Computed values

Crystal, Space group, Case, Functional, Remark, Volume [Å³ per atom], expt.
CdZn3O4, "P-4m2, #115", -1.5% biaxial strain in the (001) plane, DFT-PBEsol, -, 13, -
Co2SiGe, P21, -, DFT-PBEsol, -, 11, -
C18H22Al2O4Se2, P-1, at 3 GPa, HSE06+D3, -, 9, "C18H22Al2O4Se2 (P-1) at ambient pressure: volume = 11.39 Å³/atom (163 K, diffraction)"
Pb2SnSiSb4, "I-4, #82", -, MS0, -, 27, -
ZrAgSi2, P4/nmm, -, PET-OMat-S (machine-learned potential), -, 17, -
Cr4Ga, "I4/m, #87", -, DFT-PBEsol, -, 12, -
ScZrBi, I4/mmm, -1.5% biaxial strain in the (110) plane, MACE-MPA-0 (machine-learned potential), -, 24, -
Hf2MnCo3, "P63/mmc, #194", -, DFT (LDA), not the ground state; doubtful, 13, -
Na6CdSn2, "C2/m, #12", at 4 GPa, DFT-PBEsol, -, 24, -
Hf6InGaN, "P3m1, #156", -, DFT-HSE06, -, 19, -
Ba4Hf3Se10, "I4/mmm, #139", -, DFT-r2SCAN, -, 29, -
Pt2Pb3, "P-3m1, #164", -, AM05, -, 24, -
Heusler MnCo2Ge, -, +3% biaxial strain in the (001) plane, DFT (LDA), -, 11, -
ZrTi3B2, "P-1, #2", +0.75% biaxial strain in the (100) plane, DFT-HSE06, -, 14, -
CdSn2Se2Te, "Fmmm, #69", -, PET-OMat-S (machine-learned potential), -, 28, -
V3MoAl2C2, P3m1, -, PET-OMat-S (machine-learned potential), -, 12, -
Ag6CdGa, P4/mmm, -, DFT-PBEsol, -, 17, -
tetragonal lead(II) oxide, -, -, rVV10, -, 19, "volume = 19.67 Å³/atom (182 K, diffraction)"
Hf3SiO8, "I-42m, #121", -, DFT-HSE06, -, 11, -
Cd3Hg3Se2Te4, "Cm, #8", -, DFT-PBEsol, -, 32, -
FeNi2Ga, "Fm-3m, #225", spins parallel, DFT-r2SCAN, -, 12, -
SrRhAg2F8, "I-4m2, #119", at 4 GPa, DFT-r2SCAN, -, 13, -
BaLa2Ir, "R-3m, #166", +1% biaxial strain in the (0001) plane, r²SCAN+SOC, -, 42, -
scandium disilicide, "C2/m, #12", -, DFT-r2SCAN, -, 18, ScSi2 (P6/mmm): volume = 14.97 Å³/atom (diffraction)
La2Ga4Si4ON, "P4/mmm, #123", -, DFT-r2SCAN, -, 18, -
In2Ga2Al3As7, "R3m, #160", -, PET-OMat-S (machine-learned potential), -, 25, -
HfSb, "Cmcm, #63", -, DFT-PBEsol, -, 22, -
AgSbSe, "Pnma, #62", +0.8% uniaxial strain along [001], PET-OMat-S (machine-learned potential), -, 30, -
Au7Ni3, C2/m, -, N12, -, 15, -
NbMoInC, P-3m1, -, DFT-PBEsol, -, 15, -
Li3TeS3F, "R3m, #160", -, DFT-r2SCAN, -, 20, -
CuIn3Sb2Te2, "P-4m2, #115", -, DFT-PBEsol, -, 32, -